DFT results

With PBEsol, we obtain for Mg5CdTe2SSe3 in Pmm2, #25 a formation energy from the elements of -0.99 eV per atom.

In the lab, unstrained SrO (rocksalt, Fm-3m) shows a band gap of 6.1 eV (powder, O K-edge XES and XAS). With DD-r2SCANH, we obtain for strontia in F-43m, #216 (at the lattice parameters of BaO) a calculated energy band gap of 4.81 eV.

Calculations on ordered AuMg0.5Zn0.5 in P4/mmm, #123 with r2SCAN yield a calculated density of 12.16 g cm⁻³, an average nearest-neighbour interatomic distance of 2.758 Å, a unit-cell parameter a of 3.218 Å, a unit-cell edge length c of 6.376 Å and a mean bond length between the Mg site and its 12 nearest neighbours of 2.949 Å.

With RS-DDH, we obtain for MgCdSSe in Pmm2, #25 a calculated Eg^dir of 2.867 eV.